- triclinic ScTeSe (P1): r²SCAN volume per atom 24.6 Å^3/atom
- Mo3Ru (Immm): GGA-PBEsol volume per atom 14.9 Å^3/atom
- orthorhombic Ca4Zn4SiGe3 (Imm2): HSEsol volume per atom 21.1 Å^3/atom
- tetragonal Ni2SnIn (P4/mmm): optB88-vdW volume per atom 15.9 Å^3/atom
- Y2Ti2GeSi (P4mm): SCAN volume per atom 20.7 Å^3/atom
- tetragonal Cs2MgI4 (I4/mmm): r²SCAN volume per atom 46.8 Å^3/atom
- monoclinic TaV2N (C2/m): r2SCAN+SOC volume per atom 12.3 Å^3/atom
- AuSn (P-6m2): GGA-PBEsol volume per atom 23.6 Å^3/atom [lab value: AuSn (P63/mmc): volume = 22.35 Å³/atom (diffraction)]
- Hf2Zr3VN6 (P-62m): HSE volume per atom 11.4 Å^3/atom
- InAlN2 (Pmn21): PET-MAD-S 1.6 (machine-learned potential) volume per atom 12.7 Å^3/atom
- tetragonal MoPdNi2Ge2 (P4mm): r²SCAN volume per atom 13.5 Å^3/atom
- triclinic CuBiW2O8 (P1), ε_biax = -1% in the (001) plane: r²SCAN volume per atom 13.2 Å^3/atom [lab value: unstrained CuBiW2O8 (P1): volume = 13.12 Å³/atom (diffraction)]